Computed values

r2SCAN+rVV10 run on IrSbS (Pca21) finished: ΔHf = -0.60 eV atom⁻¹
r2SCAN run on CuCaLi3N2 (Imma) finished: ΔHf = -0.54 eV atom⁻¹
r2SCAN0 run on Ruddlesden-Popper Sr2TiO4 (I4/mmm) finished: ΔHf = -3.38 eV atom⁻¹; vs measured: formation enthalpy = -2288 kJ/mol (298 K, Kubaschewski's thermochemical tables)
r2SCAN run on Co3Mn4 (I4/mmm) finished: ΔHf = -0.15 eV atom⁻¹
r2SCAN run on BiPdY (P63/mmc), no spin finished: ΔHf = -0.86 eV atom⁻¹
r2SCAN run on AgCaPO4 (Cmcm) finished: ΔHf = -2.40 eV atom⁻¹
r2SCANh run on TiCrNiS4 (Cm) finished: ΔHf = -1.19 eV atom⁻¹
r2SCAN run on Al8Cu (I4/mmm) finished: ΔHf = -0.02 eV atom⁻¹
r2SCAN run on NaO2 (Cmce) finished: ΔHf = -0.85 eV atom⁻¹; vs measured: NaO2 (Fm-3m): formation enthalpy = -259 kJ/mol (298 K)
HSE06 run on HfV2O6 (Pbcn) finished: ΔHf = -2.92 eV atom⁻¹
SCAN run on IrMn5 (Cmmm) finished: ΔHf = -0.24 eV atom⁻¹
r2SCAN run on γ-AlTi finished: ΔHf = -0.45 eV atom⁻¹; vs measured: formation enthalpy = -72.7 kJ/mol, or -0.377 eV per atom